{"compound": "Cs2MgF4", "space_group": "I4/mmm, No. 139", "system": "at 2 GPa", "method": "MACE-MPA-0 (machine-learned potential)", "V/N [Å³/atom]": 18.2}
{"compound": "CdMg2ZnO4", "space_group": "Amm2", "system": "-2.4% biaxial strain in the (001) plane", "method": "GGA-PBEsol", "V/N [Å³/atom]": 13.1}
{"compound": "Mn6PtAl2", "space_group": "P-62m", "method": "SCAN", "remark": "doubtful", "V/N [Å³/atom]": 11.6}
{"compound": "zinc-blende GaSb", "space_group": "F-43m", "method": "LDA", "V/N [Å³/atom]": 27.8}
{"compound": "Ga4N", "space_group": "Pm-3m, No. 221", "method": "vdW-DF-C09", "V/N [Å³/atom]": 16.5}
{"compound": "ordered Sn0.25Ge0.5Si0.25O2", "space_group": "C2, No. 5", "system": "+1.5% biaxial strain parallel to (100)", "method": "GGA-PBEsol", "V/N [Å³/atom]": 15.6}
{"compound": "ordered Cd0.5Hg0.5Te", "space_group": "R3m, No. 160", "method": "BLYP", "V/N [Å³/atom]": 39.0}
{"compound": "InBN2", "space_group": "R3m, No. 160", "system": "at 2 GPa", "method": "r²SCAN", "V/N [Å³/atom]": 10.5}
{"compound": "Sc2Ge2Te5", "space_group": "P-3m1", "method": "rev-vdW-DF2", "V/N [Å³/atom]": 28.5}
{"compound": "ZnAl2O4 spinel", "space_group": "Fd-3m, No. 227", "method": "SevenNet-l3i5 (machine-learned potential)", "V/N [Å³/atom]": 9.8, "experiment": "volume 9.44 Å³/atom (diffraction)"}
{"compound": "rhombohedral Sb", "space_group": "R-3m", "system": "+1.5% uniaxial strain along [0001]", "method": "GGA-PBEsol", "V/N [Å³/atom]": 29.7, "experiment": "unstrained Sb (R-3m): volume 30.21 Å³/atom (299 K, diffraction)"}
{"compound": "FePS3", "space_group": "C2/m, No. 12", "system": "-2.4% biaxial strain parallel to (001)", "method": "optB88-vdW", "remark": "not the ground state", "V/N [Å³/atom]": 19.0, "experiment": "unstrained FePS3 (C2/m): volume 19.57 Å³/atom (diffraction)"}
{"compound": "MoGe", "space_group": "P6/mmm, No. 191", "method": "PET-OMat-S (machine-learned potential)", "V/N [Å³/atom]": 18.3}
{"compound": "zinc-blende ZnSe", "space_group": "F-43m", "method": "Stillinger-Weber (force field)", "V/N [Å³/atom]": 22.8, "experiment": "volume 22.76 Å³/atom (diffraction)"}
{"compound": "CeLaCo2Si2", "space_group": "P4mm, No. 99", "system": "+1% biaxial strain parallel to (001)", "method": "GGA-PBEsol", "V/N [Å³/atom]": 18.4}
{"compound": "SrHfCu10", "space_group": "P6/mmm, No. 191", "system": "-1.5% biaxial strain parallel to (10-10)", "method": "SevenNet-l3i5 (machine-learned potential)", "V/N [Å³/atom]": 14.6}